Simulation summary

Li2AgSb (F-43m) by MACE-MPA-0 (machine-learned potential) → volume 18.1 Å³ per atom; vs experiment: volume 17.83 Å³/atom (diffraction)